Computed values

Task: estimate the optB88-vdW result for HgCr2Se4 (space group Fd-3m).
Answer: spin moment at the Cr site 2.86 Bohr magnetons
Measurements on it find an ordered moment of 3 μB (for Cr, 2 K, saturation magnetization per Cr ion).